Computed values

Task: estimate the evGW0@r2SCAN result for Ga2TeSe (Ima2) (-1.5% biaxial strain in the (001) plane).
Answer: calculated energy band gap 0.62 eV
In the lab, GaTe0.5Se0.5 (alloy, monoclinic, C2/m) shows a band gap of 1.8 eV (nanostructure, photoluminescence).

Q: What does PBEsol+SOC give for alpha-oxygen (initially C2/c)?
A: The maximum local spin moment is 0.804 μB and the maximum absolute local orbital moment is 0.001 μB.

Q: What does PET-OMat-S (machine-learned potential) give for Hg3Mg4S3Te4 (R3m)?
A: The compression modulus is 39 GPa.

Q: What does DFT-LDA give for Ge2I6Sr (C2/m) ((001) biaxial strain, ε = -2%)?
A: The average volume per atom is 35.8 Å³ per atom.

Q: What does r2SCAN meta-GGA give for IrLu4O12Sc2 (P1)?
A: The formation energy from the elements is -3.22 eV per atom.

Q: What does HSE06 hybrid DFT give for AlMnNbRh (F-43m)?
A: The lowest q = 0 optical phonon frequency ν_opt (minus sign if imaginary) is 221.3 cm⁻¹.

Q: What does DFT-LDA give for F12MnSnTl4 (R-3m)?
A: The maximum local spin moment is 2.830 μB.

Q: What does evGW@r2SCAN give for cubic barium disilicide ((001) biaxial strain, ε = +2.4%) (remark: doubtful)?
A: The calculated minimum direct band gap is 0.301 eV.
Experimentally, BaSi2 (Pnma) has a smallest direct gap of 1.39 eV (film, 500 nm, 295 K, direct absorption edge from photocurrent spectrum).

Task: estimate the BEEF-vdW result for CdNi6Ta (P4/mmm).
Answer: average volume per atom 12.9 Å³ per atom

Task: estimate the HSE06 hybrid DFT result for CoFeMn (Pnma).
Answer: mean density of states in a window of roughly ±0.4 eV centred on EF 0.625 states/eV per atom

Q: What does DFT-LDA give for Ba2CoO6P (Fm-3m) (treated as non-magnetic)?
A: The calculated energy band gap is 0.00 eV.

Q: What does r2SCAN meta-GGA give for AlF6NiTl (P312) ((0001) biaxial strain, ε = +3.6%)?
A: The effective mass of electrons is 5.58 m_e.

Task: estimate the DFT (PBEsol) result for BiCa2NbO6 (C2/m) (-3% axial strain in the [010] direction) (remark: doubtful).
Answer: effective mass of electrons 0.50 m_e

Q: What does DFT (PBEsol) give for ordered GaP0.8As0.2 (R-3m)?
A: The average volume per atom is 16.9 Å³ per atom.

Q: What does r2SCAN meta-GGA give for SiW7 (I4/mmm) (using the Ta7Si cell parameters)?
A: The mean density of states in a window of roughly ±0.2 eV centred on EF is 0.529 states/eV per atom.

Q: What does OFR2 give for ordered In0.8Ga0.2As (I-4) (remark: doubtful: it includes the strain energy of another functional's geometry)?
A: The formation energy from the elements is -0.33 eV per atom.